Compound; Space group; experiment; Functional; Remark; Result
KY(TeO3)2; Pnma, No. 62; a = 13.563, b = 5.991, c = 8.56 Å (298 K, diffraction, on the paper's own axes); BLYP; -; "lattice parameter a 14.150 Å; unit cell dimension b 6.112 Å; lattice parameter c 9.184 Å"
aluminium hydride (AlH3); R-3c, No. 167; a = 4.449, c = 11.804 Å (α); r²SCAN0; -; "lattice parameter a 4.400 Å; lattice parameter c 11.708 Å"
Bi2Hg3S2Cl8; C2/m; volume = 26.40 Å³/atom (293 K, diffraction); revPBE; -; V/N 31.1 Å³ per atom
indium orthovanadate (InVO4); Cmcm, No. 63; bulk modulus = 69 GPa (powder, synchrotron X-ray diffraction in a diamond-anvil cell); r²SCAN, Reuss's bound, as under hydrostatic pressure; -; bulk modulus B_0 81 GPa
brownmillerite Sr2Co2O5; Ima2, No. 46; -; HSE06+D3; -; "elastic stiffness c33 211 GPa; elastic stiffness c44 57.3 GPa; elastic stiffness c66 65.2 GPa"
K2FeGe3Se8; P21, No. 4; -; revPBE; it relaxed far from the starting structure; magnetization M 0.00 Bohr magnetons per atom
3R-LaCuO2; -; -; vdW-DF2; -; formation energy from the elements -2.69 eV atom⁻¹
cubic silicon diphosphate; Pa-3, No. 205; -; BLYP; the highest polar mode's; TO phonon wavenumber at the Brillouin zone centre 1144 1/cm
β-beryllium diiodide; -; BeI2 (phase not stated): formation enthalpy = -189 kJ/mol (298 K); SCAN; -; formation energy from the elements -0.64 eV atom⁻¹
orthopyroxene manganese metagermanate; -; a = 5.477, b = 19.267, c = 9.248 Å (diffraction, on the paper's own axes); rev-vdW-DF2; -; "lattice parameter a 5.485 Å; unit cell dimension b 19.367 Å; lattice parameter c 9.276 Å"
delafossite copper(I) aluminate; R-3m, No. 166; -; HSE06 hybrid DFT; -; calculated E_gap 3.48 eV
corundum-type Mg4Ta2O9; -; static permittivity = 14 (ceramic, at microwave frequency); revPBE+D3; -; static relative permittivity 12.3